When SnSi2 (No. 191) (pressurized to 3 GPa) is calculated with PW91, the density of states within about 0.2 eV of the Fermi level is 0.511 states/eV per atom and the mean Fermi velocity is 12.18 10⁵ m/s.

When ordered Mg0.75Zn0.25O (No. 12) is calculated with PBE0@PBE, the calculated smallest direct gap is 5.917 eV.

We ran PET-MAD-S 1.6 (machine-learned potential) on zinc-blende GaAs (F-43m) and found that its volume is 23 Å³/atom. As measured, it has a volume of 22.59 Å³/atom (diffraction).

We ran GGA-PBE on In2AlAs3 (No. 119) (ε_biax = -3.6% in the (110) plane) and found that its energy relative to the unstrained cell is 19.18 meV/atom and its mean in-plane stress, positive in tension is -3.231 GPa.

When Na4SrS2F2 (No. 123) is calculated with PBE+D3(BJ), the lowest optical phonon at the zone centre (negative if imaginary) is -27.98 cm⁻¹.

We ran GGA-PBEsol on half-Heusler ZrCoAs and found that its static permittivity is 27.

When Al3AsSb2 (P3m1) (-1% biaxial strain in the (10-10) plane) is calculated with GGA-PBEsol, the lattice constant c is 10.31 Å, the density is 4.126 g/cm³, the mean distance to the nearest neighbour is 2.552 Å, the shortest distance from Sb to its first shell of neighbours is 2.619 Å, the longest distance from Sb to its first shell of neighbours is 2.649 Å and the strain normal to the (10-10) plane is 0.716 %.

We ran MACE-MPA-0 (machine-learned potential) on Sc2LaAlO6 (No. 146) and found that its lowest optical phonon at the zone centre (negative if imaginary) is 79.72 cm⁻¹.